First-principles data

| crystal | symmetry | system | experiment | theory | result |
|---|---|---|---|---|---|
| 8H-ZnS | P6_3mc, No. 186 | - | volume 19.71 Å³/atom (8-layer polytype, diffraction) | DFT-LDA | volume per atom 18.6 A^3/atom |
| Co2N | Pnnm, No. 58 | +1.8% shear strain between [001] and [100] | - | MS-PBEl | computed VBM–CBM gap 0.00 eV |
| Cu2ZnSnS4 | I-4, No. 82 | -3% uniaxial strain along [001] | unstrained Cu2ZnSnS4 (I-4): volume 20.02 Å³/atom (293 K, diffraction) | PET-OMat-S+D3(BJ) (machine-learned potential) | volume per atom 19.4 A^3/atom |
| Zr2Tl | I4/mmm | - | - | HISS | stiffness matrix element C44 102.8 GPa |
| Mg5S3SeTe | Imm2, No. 44 | - | - | revPBE0+SOC | computed VBM–CBM gap 3.24 eV |
| In3BSb4 | I-42m, No. 121 | - | - | MACE-MPA-0 (machine-learned potential) | Hill-averaged shear modulus GH 17.94 GPa; Hill-averaged Young's modulus 47.87 GPa; stiffness matrix element C11 64.84 GPa; stiffness matrix element C12 41.37 GPa; stiffness matrix element C13 40.76 GPa; stiffness matrix element C33 59.31 GPa |
| CaYSb | P4/nmm | - | - | DFT (PBEsol) | volume per atom 29.0 A^3/atom |
| LiY2AuO2Te2 | P-4m2, No. 115 | +2.4% uniaxial strain along [100], other dimensions held | - | r2SCAN meta-GGA | E_strained − E_unstrained 4.940 meV atom⁻¹; axial stress under uniaxial loading (tensile positive) 3.253 GPa |
| Ta4NiIr7 | C2/m | +2% biaxial strain in the (001) plane | - | r2SCAN+rVV10+SOC | density of states within about 0.4 eV of the Fermi energy 0.549 states/eV per atom; E_strained − E_unstrained 18.06 meV atom⁻¹; avg. in-plane stress (+ = tension) 9.386 GPa |
| Fr2K4I4BrCl | Cm, No. 8 | - | - | PET-MAD-S 1.6 (machine-learned potential) | ΘD (elastic) 114.6 K |
| CsTlGeCl5Br | Imm2 | - | - | rev-vdW-DF2 | E_form -1.32 eV per atom |
| TiS2 | R3m, No. 160 | - | - | HSE06+D3(BJ) | computed minimum direct band gap 1.557 eV |